DFT results

Compound	Space group	System	Functional	Remark	Result	observed
ZrMgO3	R3c	-	r2SCAN meta-GGA	-	energy of formation -3.39 eV per atom	-
Ge3Ta5C5Sn3	P3m1	-	PET-OMAD-S (machine-learned potential)	doubtful: it includes the strain energy of another functional's geometry	energy of formation 0.47 eV per atom	-
ordered Hf0.25Zr0.75S2	I-42m	at 1.5 GPa	DFT (PBEsol)	-	mean electron mass 0.20 electron masses	-
AlGa5N6	P3m1	-1% uniaxial strain along [11-20]	DFT (PBEsol)	-	mean electron mass 0.20 electron masses	-
cubic perovskite SnPbO3	-	-	CHGNet 0.3.0 (machine-learned potential)	without LO-TO splitting	top optical phonon 544 cm⁻¹	-
Se	Pm-3m	-	r2SCAN+D4	-	volume 21.9 Å³ per atom	Se (P21/c): volume = 29.25 Å³/atom (150 K, diffraction)
Na3SI	Pm-3m	started as R32	DFT (PBE)	-	density 2.497 g/cm³; mean distance to the nearest neighbour 2.887 Å; lattice constant a 5.332 Å; shortest distance from Na to another atom 2.666 Å	-
anatase HfO2	I41/amd	-	DFT (PBEsol)	-	energy relative to the Pbca structure 30.24 meV/atom	-
Al3BSb4	P-43m	-2% uniaxial strain along [001]	DFT (PBE)	-	theoretical band gap 0.00 eV	-
BiWI	P-6m2	at 1 GPa	rev-vdW-DF2	-	change in volume -2.091 %	-
MnZrO3	R-3	+1.6% uniaxial strain along [1-100]	rigid-ion Morse (force field)	-	energy relative to the unstrained cell 1.888 meV/atom; uniaxial stress, positive in tension 2.992 GPa	-
WVS2Se2	P3m1	on the lattice of TaWS2Se2	PBE+D3(BJ)	-	net moment 0.13 μB per atom	-
Sn2Au	I4/mmm	-1.2% biaxial strain in the (001) plane	revPBE	doubtful: the k-mesh, or the interpolation on it, may be too coarse	density of states within about 0.2 eV of the Fermi level 0.338 states/eV per atom; mean Fermi velocity 9.900 10⁵ m/s	-
ZrCs2F4Br2	P4/mmm	-	RPBE	-	density of states at the Fermi level 0.440 states/eV per atom	-
CuCo2Ru	Cm	-3% biaxial strain in the (100) plane	DFT (PBE)	-	volume 11.5 Å³ per atom	-
ordered Hg0.25Zn0.75S0.75Se0.25	P3m1	-	r2SCAN meta-GGA	-	elastic constant C33 137.1 GPa; elastic constant C44 22.40 GPa; Poisson's ratio (Hill average) 0.326; longitudinal speed of sound in a polycrystal 4.370 km/s; transverse speed of sound in a polycrystal 2.221 km/s; elastic Debye temperature 265.2 K	-